First-principles data

Within DFT (PBEsol), CoAg2Al (space group P3m1) (+1.5% uniaxial strain along [11-20]) is found to have an average strain perpendicular to the loading direction of -0.525 %.

tetragonal Al2 Ru1 (space group I4/mmm) (external pressure of 4 GPa) was studied in MACE-MPA-0 (machine-learned potential) (remark: without LO-TO splitting), where its highest optical phonon frequency at Γ equals 437 cm⁻¹.

orthorhombic Au1 Cu1 Sn2 (space group Pmma) was studied in PET-OMat-S (machine-learned potential), where its lowest zone-center optical phonon frequency (negative if imaginary) equals 31.81 cm⁻¹.

Within r2SCAN+rVV10, hexagonal germanium monosulfide (space group P6<sub>3</sub>/mmc) is found to have an average volume per atom of 20.0 Å³/atom. As measured, GeS (Pnma) has a volume of 20.54 Å³/atom (diffraction).

Within DFT (PBEsol), trigonal ordered ZnS<sub>0.5</sub>Se<sub>0.5</sub> (space group P3m1) (uniaxial strain ∥ [0001]: -1.5%) is found to have an average volume per atom of 20.6 Å³/atom.

monoclinic ordered In<sub>0.75</sub>Al<sub>0.25</sub>N (space group Cm) was studied in TPSS, where its calculated smallest direct gap equals 0.237 eV.

Al2PSb (space group P-4m2) was studied in DFT (PBE), where its θ<sub>D</sub> from elastic constants equals 367.9 K.

A sheet of Ta1 Te4 W1 (+1.5% in-plane biaxial strain) was studied in DFT (PBE), where its mean density of states in a window of roughly ±0.2 eV centred on E<sub>F</sub> equals 0.652 states/eV per atom, its strain energy per atom equals 3.607 meV atom⁻¹ and its average in-plane stress σ<sub>2D</sub> (+ tensile, − compressive) equals 1.142 N/m.

Within GFN1-xTB (tight binding), α-gallium oxide (space group R-3c) (under biaxial strain of +2% in the (0001) plane) is found to have a strain energy per atom of 7.469 meV atom⁻¹ and a mean in-plane stress (negative in compression) of 5.564 GPa.

orthorhombic zirconium silicate (space group Cmmm) was studied in HSE06 hybrid DFT, where its calculated band gap equals 2.81 eV. When ZrSiO4 (amorphous) is measured, the band gap is 6.0 eV.

rutile magnesium fluoride (space group P4<sub>2</sub>/mnm) (ε<sub>biax</sub> = +3% in the (001) plane, all other strains zero) was studied in GW (G₀W₀@PBE), where its calculated band gap equals 10.75 eV. In experiments on unstrained MgF2 (P42/mnm), the band gap is 12.2 eV.

hexagonal C1 Pb2 Si1 (space group P-6m2) was studied in DFT-LDA, where its mean density of states in a window of roughly ±0.2 eV centred on E<sub>F</sub> equals 0.593 states/eV per atom and its mean carrier speed at the Fermi energy equals 3.624 10⁵ m/s.

Within DFT (PBEsol), antifluorite magnesium plumbide (uniaxial strain ∥ [110]: +1%) is found to have an average volume per atom of 26.7 Å³/atom. Experimentally, unstrained Mg2Pb (Fm-3m) has a volume of 26.62 Å³/atom (diffraction).

Within DFT (PBE), Ta2NbW2C5 (space group R-3m) (at 5 GPa) is found to have an average volume per atom of 10.8 Å³/atom.

Within DFT (PBEsol), PtRh4Al5 (space group P4/m) is found to have a formation energy of -1.06 eV per atom.

Within GW (G₀W₀@PBEsol), tetragonal ordered Zr<sub>0.5</sub>Hf<sub>0.5</sub>O<sub>2</sub> (space group P-4m2) (same cell size and shape as ZrTiO<sub>4</sub>) is found to have a calculated band gap of 5.95 eV.